DFT results

At the DFT-LDA level, Sn2S3Te (space group R-3m) shows a mean atomic volume of 24.7 A^3/atom.

According to DFT (r2SCAN), Cu$_4$Br$_3$Cl (space group P-43m) has a mean atomic volume of 21.7 A^3/atom.

At the DFT (PBEsol) level, CsTiI$_2$Cl (space group P4/mmm) shows a mean atomic volume of 33.0 A^3/atom.

According to DFT (PBEsol), TaTi3Zn2Si2 (space group Fmm2) has a mean atomic volume of 14.6 A^3/atom.

At the DFT (PBE) level, HfGeO4 (space group I41/a) shows a mean atomic volume of 10.5 A^3/atom. When it is measured, the volume is 10.34 Å³/atom (diffraction).

According to DFT (PBEsol), MgGdGa (space group P-62m) has a mean atomic volume of 22.3 A^3/atom.

According to DFT (PBEsol), InAl$_2$P$_3$ (space group P3m1) has a mean atomic volume of 22.0 A^3/atom.

At the DFT (PBEsol) level, SrCaOsH$_6$ (space group F-43m) shows a mean atomic volume of 11.1 A^3/atom.